DFT results

formula	space group	system	functional	remark	result	experiment
Ga₂Te₂ClBr	P1	ordered, space group Cm	r2SCAN+D3(BJ)	-	a-axis length 4.069 Å; b 6.291 Å; lattice parameter c 7.783 Å; ρ_calc 4.411 g/cm^3; average nearest-neighbor distance 2.370 Å	-
CoCN₂	P6₃/mmc	-	PBEsol+DMFT	-	largest persistent d-electron local moment in the paramagnet 0.288 μ_B; largest instantaneous d-shell magnetic moment 1.327 μ_B; mass enhancement m*/m 1.589	-
RhCo6Pt	P4/mmm	-4.5% biaxial strain in the (100) plane	r2SCAN-L	-	net spin moment 1.44 Bohr magnetons per atom	-
Ti₃Pt	Pm3̄m	-	DFT (PBEsol)	-	lowest optical phonon frequency at Γ (imaginary shown as negative) 104.8 cm-1	-
Ta3V2Mo4	P-3m1	-	MACE-MPA-0 (machine-learned potential)	-	V/N 16.1 A^3/atom	-
ScLaAl2O6	P-3m1	-	GW (G0W0@PBE)	-	computed minimum direct band gap 5.652 eV	-
GeF2O3S2	P3121	-	HSE06+D3(BJ)	doubtful: it includes the strain energy of another functional's geometry	enthalpy of formation -1.20 eV/atom	-
GeI₃	R3̄	-	GW (G0W0@r2SCAN)	-	computed minimum direct band gap 4.070 eV	-
Gd₂CuO₄	I4/mmm	under 8 GPa pressure	DFT (PBEsol)	-	a-axis length 3.811 Å; lattice parameter c 11.51 Å; ρ_calc 8.778 g/cm^3; average nearest-neighbor distance 2.093 Å; shortest O–X distance (X in the first shell) 1.906 Å; longest O bond length in the first coordination shell 2.234 Å	Gd2CuO4 (I4/mmm) at ambient pressure: a = 3.89, c = 11.8 Å (diffraction)
Mg₂TiO₄	P3̄m1	with the lattice vectors of Mg₂SiO₄	SCAN	-	hole eff. mass (directional harmonic avg.) 2.088 m_e	-
ScGaInYN₄	Pm	-	AK13	-	hole eff. mass (directional harmonic avg.) 0.923 m_e	-
BeMnS2	I-42d	-	DSH	-	energy at which optical absorption first reaches 10 per micrometre 5.202 eV; optical reflectance for 589 nm light 14.26 %; real part of the complex refractive index at 589 nm 2.213; Im(ñ) at 589 nm 0.000; real part of the complex refractive index at 193 nm 2.210; Im(ñ) at 193 nm 0.772	-
Fe₂MnPd	Fm3̄m	-	DFT (PBEsol)	without LO-TO splitting	highest optical phonon frequency at Γ 234 cm-1	-
ScIn3S6	R-3	+0.5% biaxial strain in the (10-10) plane	PET-OMat-S (machine-learned potential)	-	V/N 22.6 A^3/atom	-
ReSSe	P6₃mc	-	rev-vdW-DF2	-	N(E) within ~0.2 eV of E_F 0.759 states/eV per atom	-
Ru₄NiAl₅	C2/m	-3% uniaxial deformation along [010]	DFT (PBEsol)	-	V/N 12.7 A^3/atom	-
W₂MoSe₆	P6̄m2	-	r2SCAN+D3(BJ)	-	V/N 21.1 A^3/atom	-
C₇H₉N	Fdd2	under 1 GPa pressure	HSE06+D3	-	longest H bond length in the first coordination shell 1.092 Å; change in cell volume -7.650 %	-
Co₂AuAl₄	Imm2	-	MACE-MPA-0 (machine-learned potential)	doubtful: it relaxed to a cell whose proportions differ from the given one's by over 8%; without LO-TO splitting	highest optical phonon frequency at Γ 359 cm-1	-
MnMo₃Ga₄	P4/mmm	-	DFT (PBEsol)	not the ground state	net spin moment 0.41 Bohr magnetons per atom	-
FeZnPb2O6	R3	+1.5% uniaxial strain along [0001]	SOGGA	-	N(E) within ~0.2 eV of E_F 0.247 states/eV per atom; spin polarisation near the Fermi level -33.11 %; maximum spin magnetic moment on a single atom 3.696 μ_B	-
Fe₂CrMn	Fm3̄m	-	DFT (r2SCAN)	doubtful	bulk modulus B 96 GPa	-
In₅AlSb₃As₃	P3m1	-	mTASK	-	computed VBM–CBM gap 0.17 eV	-
La2AsN	Imma	-	MACE-MPA-0+D3(BJ) (machine-learned potential)	-	enthalpy of formation -1.29 eV/atom	-
MnCr	P4/nmm	-	BEEF-vdW	-	N(E) within ~0.2 eV of E_F 1.367 states/eV per atom; average band velocity magnitude at E_F 2.390 10⁵ m/s	-
B19 MoRh	Pmma	(100) in-plane biaxial strain of +2%	AM05	-	N(E) within ~0.2 eV of E_F 0.864 states/eV per atom; average band velocity magnitude at E_F 4.538 10⁵ m/s	-
Cr₂B₃	Cmcm	-1% uniaxial deformation along [010]	SevenNet-l3i5 (machine-learned potential)	-	elastic strain energy 0.893 meV/atom; uniaxial stress (tension positive) -3.663 GPa	-
LaRhGa₄Si₂	P4/mmm	-	DFT (PBEsol)	-	N(E) within ~0.2 eV of E_F 0.349 states/eV per atom; isotropic shear modulus μ (Hill approximation) 38.15 GPa; Young's modulus E in the Hill approximation 101.8 GPa; C11 148.9 GPa; C12 78.72 GPa; C13 78.39 GPa	-
CdZrO₃	R3̄c	-	N12	-	hole eff. mass (directional harmonic avg.) 2.327 m_e	-
Ba₂TlSbO₆	Fm3̄m	(001) in-plane biaxial strain of -4.5%	hybrid DFT (HSE06)	-	computed minimum direct band gap 1.625 eV; elastic strain energy 57.95 meV/atom; average in-plane stress (tensile positive) -15.38 GPa	-
MoRu₄Co₃	Cmm2	-	DFT (PBEsol)	-	N(E) within ~0.2 eV of E_F 1.140 states/eV per atom; spin polarisation near the Fermi level 4.32 %; maximum spin magnetic moment on a single atom 0.588 μ_B	-
MoRu2Al6	Fmmm	-	DFT (r2SCAN)	-	V/N 14.2 A^3/atom	-